Calculated properties

## monoclinic BaCu2SiTe3Se in Cm
DFT-LDA results
computed lowest direct band-gap energy E_dir: 0.985 eV

## YSc3O8 in Cm, -0.8% biaxial strain in the (010) plane
r²SCAN results
computed lowest direct band-gap energy E_dir: 4.183 eV

## trigonal Sb2GaN2As in P3m1
HSEsol results
computed lowest direct band-gap energy E_dir: 1.199 eV
shear modulus (VRH average): 27.65 GPa
modulus of elasticity (Hill average): 75.15 GPa
single-crystal elastic constant C11: 139.9 GPa
single-crystal elastic constant C12: 120.3 GPa
single-crystal elastic constant C13: 36.42 GPa

## tetragonal ordered SrSe0.75Te0.25 in I4/mmm, at the lattice parameters of Ba4Se3Te
r²SCAN results
computed lowest direct band-gap energy E_dir: 2.776 eV

## B1 InN
HISS results
remark: doubtful
computed lowest direct band-gap energy E_dir: 3.011 eV
experimental value: InN (wurtzite, P63mc): band gap 0.7 eV (298 K, approximate)

## rhombohedral YSbO3 in R3m, under 1.5 GPa pressure
HSE results
computed lowest direct band-gap energy E_dir: 4.869 eV

## lime (CaO), biaxially strained by -0.8% in the (111) plane
HSE results
computed lowest direct band-gap energy E_dir: 5.650 eV
experimental value: unstrained CaO (NaCl structure, Fm-3m): smallest direct gap 6.88 eV (2 K, at X)

## CsPdCl3 in C2/m, on the lattice of CsPdBr3
DD-r2SCANH results
computed lowest direct band-gap energy E_dir: 5.601 eV

## rhombohedral BSe in R-3m
DFT-LDA results
remark: doubtful: the cell may not be fully relaxed
computed lowest direct band-gap energy E_dir: 2.892 eV

## trigonal SnGe3Si8 in P3m1
HSE results
computed lowest direct band-gap energy E_dir: 0.984 eV

## tetragonal LiBSiO4 in I-4
GW (G0W0 from HSE06) results
computed lowest direct band-gap energy E_dir: 10.76 eV

## ZrRhSb in F-43m
HSE results
computed lowest direct band-gap energy E_dir: 2.535 eV

## LiBSe2 in I-42d
RS-DDH results
computed lowest direct band-gap energy E_dir: 3.074 eV

## PbH2CdO2Cl2 in P3m1
GGA-PBEsol results
computed lowest direct band-gap energy E_dir: 3.004 eV

## tetragonal lithium strontium copper oxide (LiSr2CuO4) in P4/mmm, at the lattice parameters of LiSr2AgO4
HSE results
computed lowest direct band-gap energy E_dir: 2.287 eV

## rhombohedral beryllium mercury zinc telluride (BeHg2Zn2Te5) in R3m
DD-r2SCANH+SOC results
computed lowest direct band-gap energy E_dir: 0.935 eV

## Al4PAsSb2 in P3m1
GGA-PBEsol results
computed lowest direct band-gap energy E_dir: 0.326 eV

## monoclinic yttrium niobium oxide (YNbO4) in P2/c, under 2.5 GPa pressure
AM05 results
computed lowest direct band-gap energy E_dir: 3.751 eV
experimental value: YNbO4 (C2/c) at ambient pressure: optical gap 4.4 eV (luminescence excitation spectrum)

## HfSe3 in P21/m, +1.5% uniaxial strain along [010], other dimensions held
DFT-LDA results
computed lowest direct band-gap energy E_dir: 0.659 eV

## scheelite-type CaMoO4 in I41/a, +1.5% uniaxial strain along [110]
HSE results
computed lowest direct band-gap energy E_dir: 5.037 eV
ΔE vs. the undeformed cell: 0.905 meV per atom
uniaxial tensile stress (negative in compression): 1.444 GPa
experimental value: unstrained CaMoO4 (tetragonal scheelite, I41/a): band gap 3.79 eV (powder, UV-vis diffuse reflectance)

## monoclinic ordered Mg0.75Cd0.25O in C2/m
HSE results
computed lowest direct band-gap energy E_dir: 4.418 eV

## rhombohedral lead cadmium sulfide (Pb3Cd2S5) in R-3m
Hartree-Fock+SOC results
computed lowest direct band-gap energy E_dir: 5.860 eV

## 2H-SnS2
r2SCAN+D3(BJ) results
computed lowest direct band-gap energy E_dir: 2.241 eV
experimental value: smallest direct gap 2.88 eV (CdI2 type (C6), direct transition, optical absorption)

## orthorhombic ordered AlAs0.25Sb0.75 in Pmm2, at the lattice parameters of Ga4AsSb3
r²SCAN results
computed lowest direct band-gap energy E_dir: 1.167 eV